According to DFT-LDA, ZrS2 (space group P2_1/c) has a conduction-band effective mass of 0.53 m_e. At the r2SCAN meta-GGA level, GeTiO4 (space group F-43m) (in the unit cell of GeSiO4) (remark: doubtful) shows a harmonic mean of the directional hole effective masses of 2.334 m_e. According to PET-OMat-S (machine-learned potential), rock-salt CoO (space group Fm-3m) (remark: not the ground state) has a bulk modulus B of 163 GPa. In experiments on it, the bulk modulus is 185 GPa (polycrystal, 298 K). At the HSE06@PBE level, Cs2PdI6 (space group I4/mmm) (-1% biaxial strain in the (001) plane) shows a calculated band gap of 0.76 eV. At the MACE-MPA-0 (machine-learned potential) level, Co5Ag2Cu (space group P3m1) (under biaxial strain of -1.5% in the (0001) plane) shows a strain energy per atom of 6.554 meV per atom and an average in-plane stress (σ_xx + σ_yy)/2 (tensile > 0) of -5.578 GPa. At the HSE06@PBE level, K2NiF4-type Sr2HfO4 shows a calculated band gap of 5.50 eV. According to DFT (PBEsol), AsBNP (space group P3m1) has a volume per atom of 13.7 Å^3/atom. At the DFT (PBE) level, wurtzite SiGe (space group P63mc) shows a formation energy of 0.04 eV per atom. At the PET-MAD-S 1.6 (machine-learned potential) level, NiCu2Al (space group F-43m) (remark: without LO-TO splitting) shows a highest optical phonon frequency at Γ of 317 cm-1. At the LAK level, Pb3Ge13 (space group P3m1) shows a calculated band gap of 0.00 eV. According to DFT-LDA, Cd2ZnS3 (space group Imm2) has a volume per atom of 22.3 Å^3/atom. According to DFT (PBE), La2F3Br3 (space group P-6) has a calculated band gap of 3.67 eV. At the DFT (PBE) level, SrPbO3 (space group Pm-3m) shows a volume per atom of 15.8 Å^3/atom. Measurements on SrPbO3 (Pnma) find a volume of 14.54 Å³/atom (diffraction). According to r2SCAN meta-GGA, YAlN2 (space group C2/m) has an Y-site bond length averaged over the 6 nearest neighbours of 2.391 Å. According to PBE+D2, Sr3Fe2O5Br2 (space group I4/mmm) has a calculated band gap of 0.00 eV. According to r2SCAN meta-GGA, SrLa2Hf3O9 (space group P-3m1) has a density of states N(E) averaged over approximately E_F ± 0.4 eV of 0.414 states/eV per atom. According to DFT (PBEsol), ordered In0.5Ga0.5P (space group Amm2) has a calculated band gap of 0.79 eV. Experiment gives In0.5Ga0.5P (alloy, F-43m) a band gap of 1.98 eV. According to SevenNet-0 (machine-learned potential), Cd2SSe (space group R-3m) has a formation energy of -0.49 eV per atom. At the PET-OMat-S (machine-learned potential) level, MgAl2O4 (space group Imma) (under biaxial strain of -1.2% in the (010) plane) (remark: without LO-TO splitting) shows a highest optical phonon frequency at Γ of 753 cm-1. As measured, unstrained MgAl2O4 (cubic spinel, Fd-3m) has a highest zone-centre phonon of 768 cm⁻¹ (single crystal, confocal Raman). According to SCAN, TaNiAl2 (space group I4/mmm) has a volume per atom of 14.2 Å^3/atom. At the DFT (PBE) level, B2S2Te (space group I4_1md) shows a volume per atom of 17.1 Å^3/atom. At the DFT (PBE) level, ordered Sn0.25Si0.25Ge0.5 (space group I-42d) (remark: doubtful) shows a conduction-band effective mass of 0.12 m_e. At the SevenNet-l3i5 (machine-learned potential) level, Ca2Sc2CAs2 (space group P-6m2) shows a volume per atom of 23.1 Å^3/atom. At the DFT (PBE) level, Ti3SiO8 (space group P2/m) (under biaxial strain of -1.2% in the (001) plane) shows a calculated minimum direct band gap of 1.583 eV. According to optB86b-vdW, W4As3Te2I3 (space group Pm) (remark: doubtful: it includes the strain energy of another functional's geometry) has a formation energy of 0.09 eV per atom. According to PW91, a two-dimensional structure of GaS has an electron affinity (EA) of 4.10 eV. At the DFT (PBE) level, Ca2In3As3 (space group P4mm) shows a density of states N(E) averaged over approximately E_F ± 0.2 eV of 0.281 states/eV per atom. According to PET-OMAD-S (machine-learned potential), C14 TaCr2 has a volume per atom of 13.4 Å^3/atom. In experiments on it, the volume is 14.11 Å³/atom (diffraction). At the rVV10 level, TaSi3C2Ge2 (space group P3m1) shows a density of states N(E) averaged over approximately E_F ± 0.2 eV of 0.366 states/eV per atom. According to PET-MAD-S 1.6 (machine-learned potential), YGaN2 (space group P4/mmm) (remark: without LO-TO splitting) has a highest optical phonon frequency at Γ of 559 cm-1. At the r2SCAN meta-GGA level, vacancy-ordered double perovskite Cs2SnI6 (uniaxial strain ∥ [001]: +1%) shows a volume per atom of 46.3 Å^3/atom. Experimentally, unstrained Cs2SnI6 (Fm-3m) has a volume of 43.67 Å³/atom (293 K, diffraction). At the DFT (PBE) level, PdSb (space group Fm-3m) shows a formation energy of -0.24 eV per atom.